AlCdSbTe (Pmn2_1), gap: own, wavelength: 589, thickness: 500 by r2SCAN meta-GGA => calculated optical absorption edge minus bandgap 0.13 eV, calculated Kane energy at the minimum direct band gap 4.52 eV, n(589 nm) 3.46, refractive-index anisotropy at 589 nm 0.110
TiSr3O5 (I4/mcm) by TASK => calculated difference between the minimum direct gap and the fundamental gap with the TASK functional 0.02 eV
Rh3LaP (I4mm) by linear response in r2SCAN => electron-phonon coupling constant λ 0.38
ilmenite-type MgGeO3 (R-3) by HSE06+D3 => total magnetic moment per atom 0.0 μB per atom
TaTiCaNaO6 (Pc) by r2SCAN+rVV10 => G 100 GPa, Young's modulus 251 GPa
HfRbF5 (P2_1/c) by the Bethe-Salpeter equation (on r2SCAN's bands) => BSE binding energy of the lowest singlet exciton 2.745 eV, singlet–triplet exchange splitting of the lowest exciton 111.4 meV, E(first non-dark singlet) − E(S_1) 357 meV
LiSrYS3 (Cmcm) by r2SCAN meta-GGA => ΔE_f -2.2 eV atom⁻¹
Cd4BeS5 (I-4) by HSE06 hybrid DFT => cell volume per atom 23 Å³ per atom
BiSn2Ba2 (Cmmm) by Meep, on r2SCAN+rVV10 => WGP extinction ratio at 193 nm 11.5 dB, wire-grid transmission for the passed polarisation at 193 nm 26 %
Sn2Cd2SbP3 (C2) by r2SCAN+rVV10 => calculated density 5.16 g/cm³, E_hull (compound itself excluded from the hull) 25 meV per atom, E_coh per atom 2.99 eV atom⁻¹
Sn3Zn2O8 (C2/m), temperature: 300 by HSE06 hybrid DFT => lattice thermal conductivity (LTC) along the highest-LTC direction, HSE06-BTE, 300 K 24.35 W/m·K, isotopically pure mean κ_L at 300 K (HSE06, BTE) 19.45 W/m·K, 4-phonon scattering normalised by total scattering for heat-transporting modes at 300 K (phonon Boltzmann equation, HSE06 hybrid DFT) 4.7 %, MFP below which phonons contribute 50% of κ_lat at 300 K (HSE06, BTE) 158.7 nm, aa component of the lattice thermal conductivity tensor at 300 K (phonon Boltzmann equation, DFT-HSE06) 12.10 W/m·K, phononic thermal conductivity κ_ph parallel to the crystallographic b axis at 300 K from the BTE at the HSE06 level 22.01 W/m·K
MnSbO4 (P2_1/c) by r2SCAN meta-GGA => ΔE_f -1.8 eV atom⁻¹
AlCuOSe (P4/nmm) by Meep, on r2SCAN => WGP extinction ratio at 365 nm 13.5 dB, wire-grid transmission for the passed polarisation at 365 nm 64 %
Hf2ZnN (Cmcm) by the Boltzmann equation for a metal (on r2SCAN's electron-phonon coupling, with PBEsol's spin-orbit correction) => r2SCAN electron mean free path at 300 K, including any spin-orbit correction 3.6 nm, resistivity due to phonon scattering at 300 K, calculated with the r2SCAN functional and any correction for spin-orbit interaction 65.40 micro-ohm cm, r2SCAN resistivity of a square wire of width 8 nm at 300 K, including any spin-orbit correction 50.2 micro-ohm cm, electron Drude lifetime τ_D at T = 300 K from r2SCAN, with spin–orbit correction if any 6.6 fs, ratio of the resistivity along the least conductive direction to that along the most conductive 2.26, e-ph-limited resistivity at 300 K, minimised over current direction 42.13 micro-ohm cm
Ni7Gd3B2 (P6_3/mmc) by r2SCAN meta-GGA => bulk modulus 143 GPa
GaAg6Mg3 (P2_1/m) by r2SCAN meta-GGA => bulk modulus 80 GPa
Ga16Rh7Hf6 (Fm-3m) by r2SCAN meta-GGA => ΔE_f -0.6 eV atom⁻¹
Heusler InHfPd2(110) by r2SCAN meta-GGA => surface energy 1.5 J/m2
kyawthuite (BiSbO4) by HSE06 hybrid DFT => calculated E_g 4.3 eV
PtNiGe2 (P2_1/m) by Eliashberg theory (on r2SCAN's linear response, with PBEsol's spin-orbit correction) => electronic heat capacity coefficient calculated with r2SCAN, after any correction for spin-orbit interaction 4.68 mJ/(mol K²), anisotropic Migdal–Eliashberg critical temperature T_c (r²SCAN, SOC-corrected where applicable) 0.1 K, electron-phonon coupling constant λ 0.37, T_c (isotropic Migdal–Eliashberg) 0.1 K, clean-limit London penetration depth (r2SCAN, with any spin-orbit correction) 51 nm, intrinsic coherence length ξ_0 4991 nm
ordered Hg0.5Zn0.5S (P3m1) by r2SCAN meta-GGA => lattice thermal conductivity along the a axis at 300 K from the Boltzmann transport equation with r2SCAN 2.30 W/m·K, lattice contribution to the thermal conductivity along b at 300 K (Boltzmann transport, r2SCAN meta-GGA) 2.30 W/m·K, lattice thermal conductivity along the c axis at 300 K (BTE, r2SCAN) 1.44 W/m·K, phonon mean-free-path at a normalised accumulated thermal conductivity of 0.5 at 300 K (Peierls–Boltzmann equation, r²SCAN) 11.5 nm, average lattice thermal conductivity κ_L at 300 K without isotope scattering (Boltzmann transport equation, r2SCAN) 2.05 W/m·K, Γ_4ph/Γ_total of heat-carrying phonons at 300 K (r2SCAN, BTE) 30.0 %
TiMgN2 (R-3m) by r2SCAN with independent particles and HSE06's gap, where absorption reaches 1 per μm (remark: by direct transitions alone, 1.28 eV above the indirect gap) => optical absorption edge taken at α = 1 μm⁻¹ 2.59 eV
rock salt PaN by r2SCAN meta-GGA => width of the photon-energy interval showing hyperbolic behaviour 0.00 eV, C*_ab 27, CIE 1976 lightness (L*) 75, CIELAB a* 4, b* value 27, minimum ħω_p over polarizations 4.61 eV
Sc6O(11-21) (P-31m) by r2SCAN meta-GGA => surface energy 1.3 J/m2
Sc3Mg2Tc (P-3m1) by r2SCAN meta-GGA => cell volume per atom 20 Å³ per atom
In3ScS6 (R3) by strained cells' levels (r2SCAN, without spin-orbit coupling) => deformation potential constant for holes 0.9 eV
AlCu5Pt4(02-1) (P-1) by r2SCAN meta-GGA => workfunction 5.1 eV
SnSc3B (Pm-3m) by r2SCAN+rVV10 => cell volume per atom 20 Å³ per atom; vs observed: volume 19.10 Å³/atom (diffraction)
ThTe2I2 (C2/m), gap: HSE06, wavelength: 589, thickness: 500 by an independent-particle absorption spectrum with spin-orbit coupling (r2SCAN, with HSE06's shift) => calculated absorption onset offset E_onset − E_g including SOC 0.49 eV, index of refraction at λ = 589 nm with spin–orbit interaction 2.81, birefringence Δn at 589 nm including spin-orbit coupling 0.721
delafossite FeCuO2 by r2SCAN+U (remark: without scattering by spins) => κ_L along a at 300 K (BTE, r2SCAN+U) 16.97 W/m·K, κ_lat,b (300 K, BTE, r²SCAN+U) 16.97 W/m·K, κ_L along c at 300 K (r2SCAN+U, phonon BTE) 32.63 W/m·K, r2SCAN+U Boltzmann-transport lattice thermal conductivity κ_l along the highest-κ direction at 300 K 32.63 W/m·K, κ_l,avg (300 K, isotopically pure, BTE, r²SCAN+U) 22.52 W/m·K; vs observed: thermal conductivity 8.6 W/(m K) (301 K)
Y5Hg2Te2 (Cmce) by r2SCAN+rVV10 => minimum plasma frequency over all directions 1.12 eV, largest plasma energy ħω_p along any direction 1.17 eV, a-axis plasma frequency 1.17 eV, ħω_p,b 1.12 eV, unscreened plasma frequency along c 1.15 eV, RMS Fermi velocity v_F,rms 1.87 10⁵ m/s
Nb3Bi2Sr3O14 (P-1) by r2SCAN meta-GGA => G 28 GPa, Young's modulus 73 GPa